vdW-DF2 gives SnReS$_{3}$Te [P3m1] (remark: doubtful: it includes the strain energy of another functional's geometry) an energy of formation of -0.07 eV/atom.
PET-OMat-S (machine-learned potential) predicts that RhGe [P6$_{3}$/mmc] has an energy of formation of -0.48 eV/atom. As measured, RhGe (Pnma) has a formation enthalpy of -113.8 kJ/mol (direct synthesis calorimetry).
PET-OMAD-S (machine-learned potential) predicts that ordered W$_{0.5}$Mo$_{0.5}$N [Pmm2] has an energy of formation of -0.42 eV/atom.
PBE gives SbAlO$_{3}$ [R$\bar{3}$c] an energy of formation of -1.95 eV/atom.
r²SCAN gives LiCrSi2O6 [C2/c] (spins ferromagnetic) an energy of formation of -2.79 eV/atom.
r²SCAN predicts that ZrNbO4 [P4/mmm] has an energy of formation of -3.10 eV/atom.
rev-vdW-DF2 gives MnNi$_{2}$ [I4/mmm] (remark: not the ground state) an energy of formation of 0.01 eV/atom.
PBE gives RuFe3Sn4 [R3] (remark: doubtful: it includes the strain energy of another functional's geometry) an energy of formation of 0.34 eV/atom.